DFT results

formula  symmetry  case  theory  remark  result  experiment
AlPdCaSi2  #119  -  r2SCAN meta-GGA  -  absolute ratio of negative- to positive-Grüneisen mode contributions to thermal expansion at 300 K, calculated with r²SCAN 0.00 %; fully quasi-harmonic mean linear thermal expansivity at T = 300 K computed with r2SCAN 15.4 ppm/°C  -
W2Mg4O9  #15  -  r2SCAN+U  the magnetic order is undecided  maximum atomic magnetic moment μ_max 0.39 Bohr magnetons; saturation magnetization 0.15 T; energetic preference for ferromagnetism over the lowest-lying alternative ordering 0.0 meV per magnetic atom  -
Ta2ZrN4  #63  -  r2SCAN, from the optical spectrum  -  intraband plasma energy ħω_p 3.45 eV  -
InTa2Ti2  #139  -  r2SCAN meta-GGA  -  rigidity modulus 69 GPa; Young's modulus 177 GPa  -
HfGe  Pnma  -  r2SCAN meta-GGA  -  incompressibility 137 GPa  -
Ca3Mn2O7  Cmc21  -  Boltzmann equation in r2SCAN+U  without scattering by spins  r2SCAN+U Boltzmann-transport phonon thermal conductivity anisotropy factor (highest/lowest direction) at T = 300 K 1.14; lowest directional κ_L at 300 K (r²SCAN+U) 4.36 W/mK; r2SCAN+U BTE lattice thermal conductivity κ_lat at 300 K, averaged over x, y and z 4.67 W/mK  -
ordered MgTe0.75S0.25  #160  -  r2SCAN+rVV10  -  mean atomic volume 30.4 Å³/atom  -
Pb2Te3  #15  (10-1) surface  r2SCAN+rVV10  -  surface energy σ 0.31 J/m^2  -
PtCoAsO6  #163  -  r2SCAN+U  -  formation energy from the elements -1.09 eV per atom  -
Lu2RuCu3Si4  P-4m2  -  r2SCAN meta-GGA  -  rigidity modulus 75 GPa; Young's modulus 191 GPa  -
InPd2Hf2  #127  -  r2SCAN meta-GGA  -  mass density 12.06 g/cm³; energy relative to competing phases 9 meV/atom; crystal binding energy relative to isolated atoms 5.38 eV per atom; Fermi-level density of states 0.47 per eV per atom  -
SnAu2Ag3  #155  -  HSE06, intrinsic part, bands filled at 300 K  -  σ_SH (HSE06) 252 ħ/e S/cm; HSE06 intrinsic SHC for a spin current polarized along its flow direction 60 ħ/e S/cm  -
MoBa3N3  #176  -  HSE06 hybrid DFT  -  formation energy from the elements -0.75 eV per atom  -
ZnS  P6222  -  HSE06+D3  -  HSE06 maximum zone-center phonon frequency without the non-analytical term correction 351 cm⁻¹; HSE06-calculated ratio of the strongest infrared line's strength to the summed strength of all lines 50 %; HSE06 integrated intensity of the strongest infrared band 353 km/mol per formula unit; summed intensity of all IR-active modes per unit volume with the HSE06 hybrid functional 20.36 km/mol per Å³; strongest IR-active phonon frequency from the HSE06 hybrid functional 278 cm⁻¹  ZnS (F-43m): highest zone-centre phonon = 276.9 cm⁻¹ (inelastic neutron scattering at room temperature)
Ga2SiS  I-42d  -  Boltzmann equation in r2SCAN  -  fractional contribution of intermode tunnelling to κ_ph at T = 300 K from the phonon Boltzmann equation in r2SCAN 1.44 %; r2SCAN anisotropy ratio (max/min) of the lattice thermal conductivity κ_L at 300 K 1.01; lattice thermal conductivity along the least conductive direction at 300 K (r2SCAN) 12.89 W/mK; mean relative phonon linewidth at 300 K (r2SCAN) 1.5 %; mean κ_lat at T = 300 K obtained by solving the phonon Boltzmann equation with r2SCAN force constants 12.96 W/mK  -
NiK2O2  #139  -  r2SCAN+U  -  thermal-conductivity-weighted median phonon mean free path Λ_50 at 300 K (Boltzmann transport, r2SCAN with Hubbard U) 12.4 nm; four-phonon scattering fraction for heat-carrying modes at 300 K from the Boltzmann transport equation with r2SCAN+U 19.1 %  -
CrBa2O4  #14  -  r2SCAN+U  -  exothermicity of the reaction with ice 0.59 eV per molecule  -
CoSc2GeSi  #12  -  r2SCAN meta-GGA  -  incompressibility 116 GPa  -
ordered Sn0.25Ge0.75O2  #154  -  r2SCAN meta-GGA  -  r2SCAN phonon thermal conductivity in the a direction at 300 K from Boltzmann transport theory 1.88 W/mK; b-axis κ_l at T = 300 K obtained by solving the BTE with the r²SCAN functional 1.88 W/mK; lattice thermal conductivity along the c axis at 300 K (BTE, r2SCAN) 4.16 W/mK; phonon mean free path at 50% cumulative lattice thermal conductivity at 300 K (BTE, r2SCAN) 33.4 nm; isotropic average of the lattice thermal conductivity tensor at 300 K without isotopic disorder (phonon Boltzmann equation, r2SCAN meta-GGA) 2.68 W/mK; four-phonon contribution to the total scattering rate of heat-carrying phonons at 300 K (BTE, r2SCAN) 21.0 %  -
ordered Ga0.5Al0.5Sb  #160  -  a calculation of effective masses (r2SCAN on HSE06's structure, without spin-orbit coupling)  -  electron density-of-states effective mass 0.07 mₑ; density of states effective mass of holes m_dh 1.04 mₑ; avg. m_h* 0.33 mₑ; minimum energy separation to the next conduction band for states near the CBM 1.08 eV; lightest principal electron mass 0.06 mₑ; heaviest principal electron mass 0.11 mₑ  -
Sc2O3  #167  -  r2SCAN meta-GGA  -  mean atomic volume 11.7 Å³/atom  Sc2O3 (Ia-3): volume = 11.92 Å³/atom (diffraction)
Fe4VTi5  #123  u: 4.9, double counting: fixed, bands: r2scan, kelvin: 600  r2SCAN+DMFT at 600 K with U = 4.9 eV and a fixed double counting, paramagnetic, with an assumed rate for phonons  with mostly assumed scattering  paramagnetic-state electrical resistivity at 600 K from dynamical mean-field theory 56 μΩ cm; DMFT thermopower in the paramagnetic state at 600 K -4 μV K⁻¹  -
HfZr2  P6/mmm  (20-21) surface  r2SCAN meta-GGA  -  surface energy σ 1.95 J/m^2  -
Sc2Ba3O5I2  #139  -  HSE06+D3  -  calculated smallest direct gap 4.74 eV; mass density 5.76 g/cm³; energy relative to competing phases 7 meV/atom  -